First-principles data

Calculations on orthorhombic ScTi3N4 in Cmmm with r2SCAN, harmonic yield a min ω_opt(Γ) (r2SCAN, < 0 if imaginary) of 160 1/cm, a r2SCAN maximum zone-center phonon frequency without the nonanalytic correction of 654 1/cm, a minimum r2SCAN phonon frequency at cell-doubling zone-boundary points (negative if imaginary) of -58 1/cm, a largest-magnitude imaginary frequency in the r2SCAN phonon spectrum (shown as negative, 0 if none) of -58 1/cm and a highest frequency in the r²SCAN phonon dispersion of 654 1/cm. With HSE06, we obtain for alpha-Zn2V2O7 a static εr of 9.5. Measurements on it find a static permittivity of 9.67 (polycrystal, microwave dielectric measurement). Calculations on BaTi2O5 in Pnma with r2SCANh yield a formation enthalpy of -3.43 eV atom⁻¹. Calculations on orthorhombic Cd2ZnTe3 in Imm2 (temperature: 300, grain: 50, mass of: Cd, mass: 200.6) with Boltzmann equation in r2SCAN, with Cd's mass set to 200.6 yield a mean phonon thermal conductivity κph for 50 nm grains at 300 K from the Boltzmann transport equation with r2SCAN force constants and an altered mass for one atomic species of 1.25 W/(m·K). With rev-vdW-DF2, we obtain for alpha-CF4 a formation enthalpy of -1.90 eV atom⁻¹. Calculations on a (01-15)-oriented rhombohedral Ba3Nb2O8 surface in R-3 with r²SCAN yield an ionization potential (IP) of 6.43 eV. With r²SCAN, we obtain for a (221)-oriented monoclinic Bi3ScMo2O12 surface in C2/c a specific surface energy of 0.54 J/m^2. With r2SCAN+rVV10, we obtain for orthorhombic MgHg2Te3 in Imm2 (temperature: 300) a c-axis κ_lat at 300 K from first-principles Boltzmann transport (r²SCAN) of 0.58 W/(m·K). With r²SCAN, we obtain for orthorhombic ErFe2Al in Pmma a width of the energy window where the principal components of Re ε differ in sign of 0.00 eV, a CIELAB chroma of 0.0, a perceptual lightness L* of 78, a CIELAB a* of 0.00, a CIELAB b* of 0.0 and a plasma energy (minimum over polarisation directions) of 3.01 eV. With r²SCAN, we obtain for the (21-30) surface of GdNiAl in P-62m a specific surface energy of 1.44 J/m^2. Calculations on orthorhombic Sr3Nb2O7 in Cmcm with r²SCAN yield a ρ of 5.55 g/cc, an energy relative to competing phases of 11 meV atom⁻¹, a cohesive energy Ec of 6.25 eV atom⁻¹ and a density of states at the Fermi level of 0.22 per eV per atom. Calculations on tetragonal ordered CdSe0.5S0.5 in I-42d with r²SCAN yield a cell volume per atom of 27.0 Å^3/atom. With HSE06, we obtain for cubic Mo3Zn3N in Fd-3m a ρ of 9.32 g/cc and an energy relative to competing phases of 2 meV atom⁻¹. Calculations on orthorhombic LaGaOSe2 in Pca2_1 (temperature: 300, grain: 1) with r²SCAN yield a largest eigenvalue of κ_lat (r2SCAN, phonon BTE, T = 300 K) of 5.25 W/(m·K), an isotropic average of the lattice thermal conductivity tensor at 300 K without isotopic disorder (phonon Boltzmann equation, r2SCAN meta-GGA) of 4.00 W/(m·K), a τ_4ph⁻¹/τ_tot⁻¹ for heat-carrying modes (r2SCAN-BTE, T = 300 K) of 6.2 %, a phonon mean free path at 50% cumulative lattice thermal conductivity at 300 K (BTE, r2SCAN) of 31.6 nm, a BTE-calculated LTC along the a axis at 300 K using r2SCAN of 4.47 W/(m·K) and a r2SCAN lattice thermal conductivity κL in the b direction at 300 K from the phonon Boltzmann equation of 2.07 W/(m·K). Calculations on monoclinic Zr5NbC6 in C2/m with r²SCAN yield a magnetic moment per atom of 0.00 μB per atom. With r²SCAN, we obtain for AgAsO3 in R-3 a ρ of 6.43 g/cc, an energy relative to competing phases of -19 meV atom⁻¹ and a cohesive energy Ec of 3.84 eV atom⁻¹.